Computed values

When TiSi2 (Fddd) is measured, the volume is 14.14 Å³/atom (diffraction). With DFT (PBE), we obtain for TiSi2 in Immm a mean atomic volume of 14.3 Å³ per atom. Calculations on AuCd in P-6m2 with CHGNet 0.3.0 (machine-learned potential) (remark: doubtful: it relaxed to a cell whose proportions differ from the given one's by over 8%) yield an elastic tensor component C$_{11}$ of 47.66 GPa, an elastic tensor component C$_{12}$ of 52.29 GPa, an elastic tensor component C$_{13}$ of 77.38 GPa, an elastic tensor component C$_{33}$ of 144.7 GPa and an elastic tensor component C$_{44}$ of 8.37 GPa. Calculations on MnPPt in P$\bar{6}$2m with DFT (PBE) yield a formation energy per atom of -0.36 eV atom⁻¹. With MACE-MPA-0 (machine-learned potential), we obtain for Cs2NaCuO2 in C2/m a mean atomic volume of 30.9 Å³ per atom. Calculations on Ba$_2$O$_9$SrTi$_3$ in Cmmm (ε_[100] = +1.2%, uniaxial) with DFT (r2SCAN) yield an average electron effective mass of 0.63 m₀. Calculations on Cd$_2$Se$_3$TeZn$_2$ in Pmm2 with PBE+D3(BJ) (remark: doubtful: it includes the strain energy of another functional's geometry) yield a formation energy per atom of -0.51 eV atom⁻¹. With PBEsol+D3(BJ), we obtain for InGa3Te2Se2 in P3m1 (remark: doubtful: it includes the strain energy of another functional's geometry) a formation energy per atom of -0.34 eV atom⁻¹. Calculations on Hf in Im-3m with optB88-vdW (remark: doubtful: the cell is unstable against strain in DFT) yield an elastic tensor component C$_{11}$ of 75.00 GPa, an elastic tensor component C$_{12}$ of 116.5 GPa and an elastic tensor component C$_{44}$ of 53.23 GPa. With LAK, we obtain for Y3Sc3FeSb2 in Amm2 (+2% uniaxial strain along [010], other dimensions held) a mean density of states in a window of roughly ±0.2 eV centred on E$_F$ of 0.905 states/eV per atom. Calculations on Mg2CdSnO4 in Pm with rev-vdW-DF2 yield a formation energy per atom of -1.94 eV atom⁻¹. Calculations on BrCl$_2$Cs$_3$ in Immm (ε_[100] = -3.6%, uniaxial) with DFT (PBE) yield a computed energy band gap of 4.48 eV. With DFT (PBEsol), we obtain for As$_3$AuLa$_2$Si$_3$ in Amm2 (P = 1 GPa) an a of 4.236 angstrom, a b of 4.080 angstrom, a lattice parameter c of 22.11 angstrom, a crystallographic density D$_x$ of 6.811 g cm⁻³, an average nearest-neighbor distance ⟨d$_{NN}$⟩ of 2.565 angstrom and a d$_{avg}$ (As site to first-shell neighbours) of 2.769 angstrom. With DFT (LDA), we obtain for Ga$_2$InN$_4$Sc in P$\bar{4}$2m a computed E$_g$^dir of 2.007 eV. With DFT (PBE), we obtain for MnO$_4$P in Cmcm (under biaxial strain of -1% in the (001) plane) a magnetic moment of 0.67 μB per atom. With PBE+D3(BJ), we obtain for MoReS$_8$W$_2$ in P$\bar{6}$m2 (+1.5% shear deformation between [1$\bar{1}$00] and [0001]) a mean density of states in a window of roughly ±0.4 eV centred on E$_F$ of 0.254 states/eV per atom, an E(ε) − E(0) of 0.286 meV atom⁻¹ and a shear component of the stress tensor of 0.356 GPa. With DFT (PBEsol), we obtain for Al$_4$CuRh in P4/mmm (P = 3 GPa) a mean density of states in a window of roughly ±0.2 eV centred on E$_F$ of 0.456 states/eV per atom.